Computed values

Q: What does HSE give for Ni₃Co (P6₃/mmc) (-2.4% biaxial strain in the (0001) plane)?
A: The calculated energy band gap is 0.00 eV.

Task: estimate the r²SCAN result for MgAu₂SiS₂Se₂ (C2).
Answer: average electron effective mass 0.56 m_0

Q: What does r2SCAN+rVV10 give for In8Bi2AsP3 (Pm)?
A: The cell volume per atom is 24.7 Å³ per atom.

Task: estimate the HSE12s result for TiPt2Al (Fm-3m) (remark: without LO-TO splitting).
Answer: highest Γ-point phonon frequency 279 cm⁻¹

Q: What does GGA-PBEsol give for CuInOTe (P4/nmm)?
A: The heat of formation is -0.61 eV atom⁻¹.

Task: estimate the GGA-PBEsol result for BaZr4O9 (Pmmn) (on the lattice of BaTi4O9).
Answer: average electron effective mass 1.08 m_0

Task: estimate the r²SCAN result for Ge₇SiC₄ (P3m1).
Answer: DOS near EF (about ±0.4 eV) 0.155 states/eV per atom

Task: estimate the HSE06+D3(BJ) result for naphthalene (C₁₀H₈).
Answer: calculated energy band gap 3.89 eV
In experiments on it, the optical gap is 3.9 eV (lowest singlet exciton).

Q: What does PBEsol+D3(BJ) give for C₆H₄S₄ (P1̄) (remark: doubtful)?
A: The average electron effective mass is 3.10 m_0.

Q: What does PET-OMat-S (machine-learned potential) give for Fe₂Mn₃Pd₄ (C2/m) (remark: not the ground state)?
A: The heat of formation is -0.04 eV atom⁻¹.

Q: What does r²SCAN give for NiMo₅Ir₂ (P4̄m2)?
A: The calculated density is 12.92 g cm⁻³, the average nearest-neighbour interatomic distance is 2.495 Å, the unit-cell edge length a is 4.906 Å, the lattice constant c is 4.928 Å and the average distance from the Ni site to its 14 nearest neighbors is 2.835 Å.

Q: What does GGA-PBEsol give for Pd₉AuSn₂ (P3̄m1)?
A: The heat of formation is -0.35 eV atom⁻¹.